Calculated properties

* hafnium silicate [I41/amd, No. 141], (110) facet, 7.0 Å film: GGA-PBE calculated smallest direct gap 4.206 eV
* wurtzite zinc sulfide, (11-20) facet, 7.7 Å film: WC calculated smallest direct gap 2.592 eV [lab value: bulk ZnS (2H, P63mc): band gap 3.91 eV (2 K, gap at Gamma)]
* InGaAlAs3 [P3m1], (11-20) surface, 4.1 Å film: HSEsol calculated smallest direct gap 2.499 eV
* LiI [P63mc], (10-10) surface, 7.9 Å film: PBE+D2 calculated smallest direct gap 4.465 eV [lab value: LiI (P63mc): optical gap 6.12 eV (film, exciton spectrum)]